{"compound": "CuGaAsCl", "space_group": "I212121", "system": "at 2 GPa", "method": "PBE+D3(BJ)", "calculated smallest valence-to-conduction band gap at the same k-point [eV]": 0.385}
{"compound": "FeKRb₂F₅", "space_group": "P4/mbm", "method": "PBE+U", "calculated band gap on the k-point mesh, which may exceed the true gap (0 if below 0.1 eV) [eV]": 3.73}
{"compound": "B2 AlCo", "space_group": "Pm3̄m", "system": "under 3 GPa", "method": "DFT (LDA)", "electronic DOS in a window of about ±0.2 eV centered on the Fermi energy [states/eV per atom]": 0.400, "average electron speed at the Fermi level [10⁵ m/s]": 3.024}
{"compound": "PtZrS₂Se₂", "system": "nanosheet", "method": "DFT-r2SCAN", "average electron effective mass [m_0]": 0.40}
{"compound": "AlTaN₂", "space_group": "P6̄", "method": "PET-OMat-S (machine-learned potential)", "average volume per atom [Å^3/atom]": 10.8}
{"compound": "LuLaO₃", "space_group": "P3m1", "system": "biaxially strained by +0.5% in the (0001) plane", "method": "DFT-PBE", "a [angstrom]": 3.804, "lattice parameter c [angstrom]": 17.85, "crystal density [g/cm3]": 8.058, "average nearest-neighbor distance [angstrom]": 2.333, "minimum distance from O to its nearest neighbors [angstrom]": 2.181, "maximum distance from O to its first-shell neighbors [angstrom]": 3.151}
{"compound": "ReW₂NbSe₈", "space_group": "Pmm2", "method": "DFT (LDA)", "remark": "doubtful: it includes the strain energy of another functional's geometry", "ΔHf [eV atom⁻¹]": -0.65}
{"compound": "TaRuIrCo", "space_group": "Pmmm", "system": "-1.5% biaxial strain in the (100) plane", "method": "DFT-r2SCAN", "electronic DOS in a window of about ±0.2 eV centered on the Fermi energy [states/eV per atom]": 0.719, "average electron speed at the Fermi level [10⁵ m/s]": 4.405, "energy difference ΔE with respect to the unstrained lattice [meV per atom]": 8.155, "⟨σ∥⟩ (tension positive) [GPa]": -6.478}
{"compound": "B2 RuZr", "space_group": "Pm-3m", "method": "PET-OMAD-S (machine-learned potential)", "ΔHf [eV atom⁻¹]": -0.65, "lab value": "formation enthalpy -0.712 eV/atom (calorimetry)"}
{"compound": "In3GaP4", "space_group": "Amm2", "method": "DFT-PBEsol", "polycrystalline shear wave velocity [km s⁻¹]": 2.770, "θD from the mean sound velocity [K]": 318.5}
{"compound": "SnTiBa₂O₆", "space_group": "P4/mmm", "system": "biaxially strained by +0.5% in the (001) plane", "method": "PET-OMat-S (machine-learned potential)", "average volume per atom [Å^3/atom]": 14.0}
{"compound": "ZrSnSi₂O₈", "space_group": "P3m1", "method": "DFT-PBEsol", "ΔHf [eV atom⁻¹]": -2.39}
{"compound": "GaS", "system": "nanosheet", "method": "HSE06+D3(BJ)", "conduction band minimum below the vacuum level [eV]": 3.53}
{"compound": "Ge₂Si", "space_group": "I4̄m2", "system": "biaxially strained by -2% in the (110) plane", "method": "rev-vdW-DF2", "lowest optical phonon frequency at Γ (imaginary shown as negative) [cm⁻¹]": 76.39}
{"compound": "Pb2ZrNbO6", "space_group": "P4/mmm", "method": "DFT (LDA)", "electronic DOS in a window of about ±0.2 eV centered on the Fermi energy [states/eV per atom]": 0.373}
{"compound": "GaRbO₂", "space_group": "Fd3̄m", "method": "DFT-r2SCAN", "average electron effective mass [m_0]": 0.33}
{"compound": "Bi2FeAlO6", "space_group": "R3", "system": "+1% biaxial strain in the (0001) plane", "method": "PBE+U", "remark": "not the ground state", "net spin moment [μB/atom]": 0.50}
{"compound": "ordered GaP₀.₆₂₅As₀.₃₇₅", "space_group": "Pm", "method": "PBE0@PBE", "calculated bandgap energy [eV]": 2.30}
{"compound": "BN", "space_group": "P6̄m2", "system": "biaxially strained by +3% in the (0001) plane", "method": "GFN1-xTB (tight binding)", "remark": "doubtful", "average electron effective mass [m_0]": 1.57}
{"compound": "Mn₂MgF₁₀", "space_group": "C2", "method": "DFT-r2SCAN", "maximum site-projected spin moment [μ_B]": 2.750}
{"compound": "VMoCo₂Sb₄", "space_group": "P6̄m2", "method": "DFT-r2SCAN", "electronic DOS in a window of about ±0.2 eV centered on the Fermi energy [states/eV per atom]": 0.615}
{"compound": "ordered CuMnP₀.₂₅As₀.₇₅", "space_group": "Amm2", "system": "biaxially strained by -1% in the (001) plane", "method": "DFT-PBEsol", "remark": "not the ground state", "lattice parameter c [angstrom]": 12.76, "crystal density [g/cm3]": 7.862, "average nearest-neighbor distance [angstrom]": 2.362}
{"compound": "ordered Sr₀.₅Ca₀.₅TaO₃", "space_group": "Imm2", "method": "r²SCAN+rVV10", "electronic DOS in a window of about ±0.2 eV centered on the Fermi energy [states/eV per atom]": 0.271}
{"compound": "TiSi", "space_group": "Cmmm", "system": "[010] axis strained uniaxially by +1%", "method": "DFT-PBE", "electronic DOS in a window of about ±0.2 eV centered on the Fermi energy [states/eV per atom]": 0.604, "energy difference ΔE with respect to the unstrained lattice [meV per atom]": 0.508, "applied uniaxial stress (σ > 0 for tension) [GPa]": 0.890}
{"compound": "Co₂Rh₃Ru", "space_group": "C2/m", "method": "DFT-PBEsol", "minimum distance from Ru to its nearest neighbors [angstrom]": 2.575, "maximum distance from Ru to its first-shell neighbors [angstrom]": 2.631}
{"compound": "VTaC2", "space_group": "R-3m", "method": "DFT-PBE", "a [angstrom]": 3.078, "lattice parameter c [angstrom]": 14.89, "crystal density [g/cm3]": 10.44, "average nearest-neighbor distance [angstrom]": 2.151, "minimum distance from V to its nearest neighbors [angstrom]": 2.133, "maximum distance from V to its first-shell neighbors [angstrom]": 2.133}
{"compound": "α-Sn", "space_group": "Fd-3m", "method": "DFT (LDA)", "remark": "without LO-TO splitting", "highest-frequency Γ mode without LO–TO splitting [cm⁻¹]": 182, "lab value": "Sn (diamond cubic (alpha-Sn), Fd-3m): highest zone-centre phonon 198 cm⁻¹ (film, 300 K, Raman spectroscopy)"}
{"compound": "PtAsF", "system": "nanosheet, uniaxial ΔL/L0 = +1.5% along the in-plane direction orthogonal to a shortest lattice vector", "method": "DFT (LDA)", "energy difference ΔE with respect to the unstrained lattice [meV per atom]": 0.972, "2D uniaxial stress σ (positive in tension) [N/m]": 0.633}
{"compound": "NiSr₂TeO₆", "space_group": "I4/m", "system": "[001] axis strained uniaxially by -0.5%", "method": "DFT-PBE", "remark": "not the ground state", "net spin moment [μB/atom]": 0.20}
{"compound": "Re₂MoO₉", "space_group": "P4/mmm", "system": "biaxially strained by +1% in the (100) plane", "method": "MACE-MPA-0 (machine-learned potential)", "average volume per atom [Å^3/atom]": 14.1}
{"compound": "cubic BaCl₂", "method": "PBE+D3(BJ)", "calculated bandgap energy [eV]": 5.61}
{"compound": "TiLa₂PbO₆", "space_group": "R3̄", "system": "under 3 GPa", "method": "DFT-PBEsol", "calculated bandgap energy [eV]": 2.01}